Computed values

According to PBE, a 2D slab of MnMgCl4 has a largest atomic spin magnetic moment of 4.453 μ_B. At the PBE level, infinite-layer SrFeO2 (space group P4/mmm) (spins alternating (001) planes) shows a mean atomic volume of 13.8 Å³ per atom. Experimentally, SrFeO2 (P4/mmm) has a volume of 13.84 Å³/atom (diffraction). At the rSCAN level, tetragonal Ni3Pt3FeMn (space group P4mm) shows a density of electronic states g(E) within roughly 0.2 eV on either side of the Fermi level of 0.526 states/eV per atom, a spin polarization near the Fermi level of -35.85 % and a largest atomic spin magnetic moment of 3.856 μ_B. At the PBEsol level, Cd2ZnTe3 (space group Imm2) (-3% biaxial strain in the (010) plane, other dimensions held) shows a lowest zone-center optical phonon frequency (negative if imaginary) of 30.04 cm^-1. At the MACE-MPA-0 (machine-learned potential) level, orthorhombic Pd2Pt3Fe (space group Pmmm) shows a mean atomic volume of 15.0 Å³ per atom. According to PBEsol, In2Ga4ScAlSe12 (space group P1) (+0.75% biaxial strain in the (010) plane) has a mean atomic volume of 23.6 Å³ per atom. According to PBEsol, rhombohedral LaSb2FeO6 (space group R3) (pressurized to 7.5 GPa) has a lattice parameter along the a axis of 5.837 Å, a length of lattice vector c of 13.24 Å, a theoretical density of 6.809 g/cm^3 and a nearest-neighbor distance averaged over all atoms of 2.059 Å. At the PBE+U level, rhombohedral Mn3ZrBa4O12 (space group R-3m) shows a net spin moment of 0.15 μ_B/atom. At the PBEsol level, 3C-SiC (space group F-43m) ((111)-plane biaxial strain: +1.5%) shows a hole effective mass (harmonic mean over directions) of 0.511 m0. Experiment gives unstrained SiC (3C, F-43m) a hole mass of 0.45 m_e. At the r²SCAN level, WMoCo6 (space group P-6m2) (at 5 GPa) shows a density of electronic states g(E) within roughly 0.2 eV on either side of the Fermi level of 0.643 states/eV per atom, a spin polarization near the Fermi level of 18.42 % and a largest atomic spin magnetic moment of 0.730 μ_B. According to PET-OMat-S (machine-learned potential), tetragonal ZrGeO4 (space group I-4m2) (pressurized to 8 GPa) has a mean atomic volume of 12.3 Å³ per atom. Measurements on ZrGeO4 (I41/a) at ambient pressure find a volume of 10.41 Å³/atom (diffraction). According to PBEsol, tetragonal TaKF6 (space group P42/mcm) has a theoretical density of 4.088 g/cm^3, a nearest-neighbor distance averaged over all atoms of 2.000 Å, a lattice parameter along the a axis of 5.273 Å, a length of lattice vector c of 9.760 Å and a Ta-site bond length averaged over the 6 nearest neighbours of 1.914 Å. According to r²SCAN, monoclinic TaNSe (space group P21/c) (uniaxial strain ∥ [010]: -1.6%) has a maximum distance from Se to its first-shell neighbors of 3.484 Å. At the r²SCAN level, rock-salt ZrN ((001)-plane biaxial strain: +2.4%) shows a lowest zone-center optical phonon frequency (negative if imaginary) of 424.2 cm^-1. At the PET-MAD-S 1.6+D3(BJ) (machine-learned potential) level, HfZrI8 (space group P2) shows a lowest zone-center optical phonon frequency (negative if imaginary) of 28.61 cm^-1. At the PBE+D3(BJ) level, ZrSnSe4 (space group P2/m) (remark: without LO-TO splitting) shows a highest optical phonon frequency at Γ of 243 cm^-1. At the PBEsol level, InGaO3 (space group Cm) (+0.8% uniaxial strain along [001]) (remark: doubtful) shows a hole effective mass (harmonic mean over directions) of 1.947 m0. According to SevenNet-0+D3(BJ) (machine-learned potential), triclinic TaBi3O7 (space group P-1) has an E_form of -1.89 eV/atom. At the PBEsol level, cubic SrCuH3 (space group Pm-3m) (constrained to the CuBaH3 lattice) shows a density of electronic states g(E) within roughly 0.2 eV on either side of the Fermi level of 0.059 states/eV per atom. According to PBEsol, tetragonal RuCoSi2 (space group P4mm) has a theoretical density of 7.468 g/cm^3, a nearest-neighbor distance averaged over all atoms of 2.319 Å, a lattice parameter along the a axis of 3.051 Å, a length of lattice vector c of 5.165 Å and a Ru-site bond length averaged over the 6 nearest neighbours of 2.459 Å. At the LDA level, tetragonal Zn3CoMnBe3 (space group P-4m2) (+4.5% shear deformation between [110] and [001]) shows a density of electronic states g(E) within roughly 0.2 eV on either side of the Fermi level of 0.494 states/eV per atom, a spin polarization near the Fermi level of 12.38 %, a largest atomic spin magnetic moment of 1.598 μ_B, an elastic strain energy of 6.893 meV/atom and a shear stress of 4.847 GPa. At the r²SCAN level, Ti2NbVN4 (space group Pmmm) (-3% biaxial strain in the (001) plane) shows a mean atomic volume of 9.3 Å³ per atom. According to LDA, α-KHF2 (space group I4/mcm) (uniaxial strain ∥ [110]: +1.5%) has an elastic strain energy of 0.555 meV/atom and a uniaxial stress σ (positive in tension) of 0.941 GPa. According to AM05, hexagonal TiSiC2 (space group P63mc) has a mean atomic volume of 11.6 Å³ per atom.